DFT results

1. Ga3Al3P4As2 [Pmm2]: vdW-DF-C09 (remark: doubtful: it includes the strain energy of another functional's geometry) energy of formation -0.45 eV/atom
2. AgTi2As3 [P-4m2]: rSCAN volume 17.3 Å³/atom
3. α-lithium nitridoborate, at 15 GPa: SOGGA volume 7.8 Å³/atom; vs experimental value: Li3BN2 (P42/mnm) at ambient pressure: volume = 9.45 Å³/atom (diffraction)
4. BeZn7S5Se3 [P3m1]: PBEsol long-wavelength refractive index (mean over directions) 2.532
5. CdMg4S4Se [I-4m2], -4.5% biaxial strain in the (110) plane: PBEsol volume 22.9 Å³/atom
6. HfZrSnTe6 [P3m1]: optB88-vdW density of states within about 0.2 eV of the Fermi level 0.292 states/eV per atom, shear modulus (Hill average) 13.48 GPa, Young's modulus (Hill average) 34.56 GPa, elastic constant C11 70.71 GPa, elastic constant C12 22.96 GPa, elastic constant C13 12.21 GPa
7. titanium(IV) sulfide [P63mc], +1.6% biaxial strain in the (0001) plane: rVV10 (remark: without LO-TO splitting) top optical phonon 355 cm-1
8. LaYGa2 [Amm2]: SevenNet-l3i5 (machine-learned potential) bulk modulus 54 GPa
9. Al2BAs3 [I-4m2]: r2SCAN volume 19.7 Å³/atom
10. Ti3W5 [Pmm2]: PBEsol density of states within about 0.2 eV of the Fermi level 1.099 states/eV per atom, shear modulus (Hill average) 37.32 GPa, Young's modulus (Hill average) 106.3 GPa, Poisson's ratio (Hill average) 0.424, longitudinal speed of sound in a polycrystal 4.516 km/s, transverse speed of sound in a polycrystal 1.640 km/s
11. Al2InP3 [P6322], -1.2% biaxial strain in the (10-10) plane: PBEsol density of states within about 0.4 eV of the Fermi level 0.299 states/eV per atom, energy relative to the unstrained cell 1.750 meV/atom, mean in-plane stress, positive in tension -1.605 GPa
12. YSH [P63/mmc], -1% biaxial strain in the (11-20) plane: HSE06 computed smallest direct gap 2.791 eV, energy relative to the unstrained cell 2.072 meV/atom, mean in-plane stress, positive in tension -2.249 GPa
13. HfTi2InC [P4/mmm]: HSE06 density of states within about 0.4 eV of the Fermi level 0.526 states/eV per atom
14. Si6CSn2Ge3 [C2], +0.8% biaxial strain in the (001) plane: r2SCAN energy relative to the unstrained cell 1.492 meV/atom, mean in-plane stress, positive in tension 1.426 GPa
15. YAlN2 [P3m1]: QSGW computed band gap 3.41 eV
16. YWN3 [Pm]: WC hole mass (harmonic mean over directions) 0.458 m_e
17. selenium [P3121], +0.75% shear strain between [11-20] and [0001]: r2SCAN+D3(BJ) (remark: without LO-TO splitting) top optical phonon 234 cm-1; vs experimental value: unstrained Se (trigonal, P3121): highest zone-centre phonon = 237 cm⁻¹ (A1 mode, Raman scattering)
18. Ga2GeS [I-42d]: vdW-DF2 energy of formation -0.42 eV/atom
19. Mn4BC [I422]: PBEsol energy of formation -0.22 eV/atom
20. CaZrBi2 [R-3m], +2.4% uniaxial strain along [1-100]: PBEsol density of states within about 0.2 eV of the Fermi level 0.276 states/eV per atom, mean Fermi velocity 5.678 10⁵ m/s, energy relative to the unstrained cell 2.633 meV/atom, uniaxial stress, positive in tension 1.202 GPa
21. hafnium trisulfide [P21/m], +5.4% shear strain between [100] and [010]: MACE-MPA-0+D3(BJ) (machine-learned potential) (remark: without LO-TO splitting) top optical phonon 482 cm-1; vs experimental value: unstrained HfS3 (P21/m): highest zone-centre phonon = 524 cm⁻¹ (298 K, Ag mode, Raman)
22. Hf2TiN2 [R-3m]: HSE06 volume 12.9 Å³/atom
23. HfTeH2 [R3m]: r2SCAN mean electron mass 0.29 m_e
24. chalcopyrite copper indium telluride, -2% uniaxial strain along [100]: HISS computed smallest direct gap 1.424 eV, energy relative to the unstrained cell 1.483 meV/atom, uniaxial stress, positive in tension -0.769 GPa; vs experimental value: unstrained CuInTe2 (chalcopyrite, I-42d): band gap = 0.95 eV (298 K)
25. Hf3ZrN2 [Amm2]: optB86b-vdW energy of formation -1.39 eV/atom
26. Ti5Nb [P6/mmm]: HSE06 energy of formation 0.05 eV/atom
27. CaAgPO4 [I-4]: MACE-MPA-0 (machine-learned potential) volume 17.3 Å³/atom
28. AgHSe [Aem2]: HSE06+D3(BJ) (remark: doubtful: it relaxed to a cell whose proportions differ from the given one's by over 8%) computed smallest direct gap 2.480 eV, hole mass (harmonic mean over directions) 0.433 m_e, shear modulus (Hill average) 4.82 GPa, Young's modulus (Hill average) 13.30 GPa, Poisson's ratio (Hill average) 0.378
29. GaAl2P2As [I-4m2]: LDA (remark: doubtful) mean electron mass 0.33 m_e
30. CoNi2Cu [P4/mmm], on the lattice of CoPt2Cu: PBEsol lowest optical phonon at the zone centre (negative if imaginary) 97.52 cm⁻¹
31. GaAg3 [Pm-3m]: HSE06 (remark: without LO-TO splitting) top optical phonon 154 cm-1
32. rutile-type ruthenium(IV) oxide, -1.5% biaxial strain in the (110) plane: HSE06 (remark: without LO-TO splitting) top optical phonon 761 cm-1; vs experimental value: unstrained RuO2 (rutile, P42/mnm): highest zone-centre phonon = 716 cm⁻¹ (single crystal, B2g, highest of Raman-active modes only, Raman scattering)